dysprosium orthovanadate (DyVO<sub>4</sub>) (I4<sub>1</sub>/amd) by GGA-PBEsol → net magnetic moment 0.83 μB per atom
rock-salt cadmium monosulfide (Fm-3m), (110) plane strained biaxially by -0.5% by GGA-PBEsol → volume 19.6 Å³ per atom [expt.: unstrained CdS (F-43m): volume = 24.81 Å³/atom (diffraction)]
HfSiCSn (P3m1), using the GeSiCSn cell parameters by GGA-PBEsol (remark: without LO-TO splitting) → highest zone-center phonon frequency 614 cm⁻¹
Nb2Au (P4/nmm) by GGA-PBEsol → density of states within about 0.2 eV of the Fermi level 0.835 states/eV per atom, Drude plasma energy (mean over directions) 4.680 eV, Drude plasma energy (in the basal plane) 4.642 eV, Drude plasma energy (along c) 4.755 eV, resistivity times mean free path, ρλ (mean over directions) 10.27 10⁻¹⁶ Ω m², resistivity times mean free path, ρλ (in the basal plane) 9.922 10⁻¹⁶ Ω m²
Hg7S5SeTe (R3m) by MACE-MPA-0 (machine-learned potential) → formation energy 0.02 eV per atom
Cu<sub>2</sub>GeSSe<sub>2</sub> (Cmc2<sub>1</sub>) by GGA-PBEsol → formation energy -0.25 eV per atom
yttrium oxyorthogermanate (Y<sub>2</sub>GeO<sub>5</sub>) (Cmc2<sub>1</sub>) by MACE-MPA-0 (machine-learned potential) → volume 14.2 Å³ per atom [expt.: Y2GeO5 (C2/c): volume = 14.09 Å³/atom (300 K, diffraction)]
RaInO6I (P312) by r2SCAN+D3(BJ)-ATM → volume 16.7 Å³ per atom
NaLi2MoF6 (R-3), +1.5% uniaxial strain along [0001] by HSE → lowest optical phonon at the zone centre (negative if imaginary) 102.6 cm⁻¹
ordered In<sub>0.2</sub>Ga<sub>0.4</sub>Al<sub>0.4</sub>N (I-4m2) by GGA-PBEsol → formation energy -0.77 eV per atom
Rh<sub>2</sub>PdAuNi<sub>4</sub>Ge<sub>4</sub> (I4mm), (001) plane strained biaxially by +0.8% by r²SCAN → volume 13.6 Å³ per atom
Sc<sub>3</sub>Sb<sub>2</sub>Se (Immm), uniaxial [100] strain of -1.2% by r²SCAN → longest distance from Se to its first shell of neighbours 2.888 Å, mean transverse strain 0.335 %
BaNbSbO6 (Cm) by HISS (remark: doubtful) → mean electron effective mass 3.56 electron masses
ordered PbGe<sub>0.5</sub>Si<sub>3.5</sub> (R3m), using the Sn<sub>2</sub>GeSi<sub>7</sub> cell parameters by r²SCAN → mean distance to the nearest neighbour 2.400 Å, mean distance from the Pb site to its 4 nearest neighbours 2.569 Å
LaBrI<sub>2</sub> (Cmcm), (010) plane strained biaxially by +1.5% by B3PW91 → calculated smallest direct gap 3.935 eV
MnNiCu<sub>2</sub> (I4/mmm) by r²SCAN → lowest optical phonon at the zone centre (negative if imaginary) 178.2 cm⁻¹